DFT results

## AuCd-type NbPt, ε_[001] = -0.8%, uniaxial
SG4 results
remark: without LO-TO splitting
top optical phonon: 222 cm⁻¹

## MgLu₃O in Pm-3m
r2SCAN results
remark: without LO-TO splitting
top optical phonon: 377 cm⁻¹

## rock-salt InN in Fm-3m, -0.5% uniaxial strain along [111]
PBEsol results
remark: without LO-TO splitting
top optical phonon: 276 cm⁻¹
observed: InN (F-43m): highest zone-centre phonon = 457 cm⁻¹ (film, Raman scattering)

## YAl3O6 in R3, +1.5% uniaxial strain along [0001]
r2SCAN results
remark: without LO-TO splitting
top optical phonon: 758 cm⁻¹